## HgIn4Te3 (P2/c), (10-1) surface
r2SCAN+rVV10 results
E$_{vac}$ − E$_{F}$: 4.31 eV

## Pb3CdSe4 (Cmmm)
r2SCAN+rVV10 results
ΔE$_{f}$: -0.64 eV atom⁻¹

## NbO(AsO$_{4}$) (P4/n, No. 85)
r²SCAN results
crystallographic density D$_{x}$: 4.67 g/cc
energy relative to competing phases: -49 meV per atom
atomisation energy per atom: 5.47 eV atom⁻¹

## Mg$_{2}$Ag$_{5}$Cd$_{5}$ (C2/m, No. 12)
r²SCAN results
magnetic moment: 0.00 μB/atom

## Sr2TeF2 (I4/mmm), (101) surface
r²SCAN results
remark: perhaps lowered by a distortion
specific surface energy: 0.60 J/m^2

## TiPtZn2 (Fm-3m)
r²SCAN results
ΔE$_{f}$: -0.52 eV atom⁻¹

## InGeTe$_{3}$ (P$\bar{3}$1m, No. 162)
r²SCAN results
magnetic moment: 0.00 μB/atom

## 1T-tungsten disulfide
vdW-DF3-opt2 results
atomic volume: 17.8 Å³ per atom
experiment: WS2 (R3m): volume = 17.74 Å³/atom (diffraction)